Computed values

| Crystal | Symmetry | System | Functional | V/N [Å3/atom] | measured |
|---|---|---|---|---|---|
| hexagonal gadolinium sesquioxide | - | - | MACE-MPA-0 (machine-learned potential) | 14.4 | Gd2O3 (Ia-3): volume = 15.70 Å³/atom (diffraction) |
| Zr2CO | P4/mmm | - | TM | 12.4 | - |
| ordered Cd0.4Hg0.6Te | R3m, no. 160 | - | Stillinger-Weber (force field) | 33.8 | - |
| Al4 La1 W2 | I4/mmm, no. 139 | - | TPSS | 17.8 | - |
| ordered In0.8Al0.2Sb | R3m, no. 160 | - | MACE-MPA-0 (machine-learned potential) | 34.8 | - |
| BaCaAsF | P4/nmm | - | r2SCAN | 26.8 | - |
| CsCl-type PdIn | - | - | LAK | 18.8 | - |
| ordered Cd0.25Zn0.75S | P-4m2, no. 115 | - | r2SCAN+D4 | 20.7 | - |
| Ga1 Ge1 Nb2 Sb2 | P-4m2, no. 115 | - | r2SCAN-L | 19.3 | - |
| vacancy-ordered double perovskite cesium hexaiodohafnate | - | - | PBEsol | 42.5 | volume = 43.46 Å³/atom (diffraction) |
| O16 Sn3 Zr5 | P1, no. 1 | - | PBEsol | 11.1 | - |
| In3GaPSb3 | R3m | at 0.5 GPa | r2SCAN | 30.9 | - |
| WFeIrRh | I-4m2 | - | r2SCAN | 13.9 | - |
| Al4 Rh1 | R-3m, no. 166 | - | AM05 | 15.2 | - |
| Au2 Cd3 Ir1 | P4/mmm, no. 123 | - | BEEF-vdW | 19.1 | - |
| Ni4InSn7 | P-43m | - | HSE06 | 19.9 | - |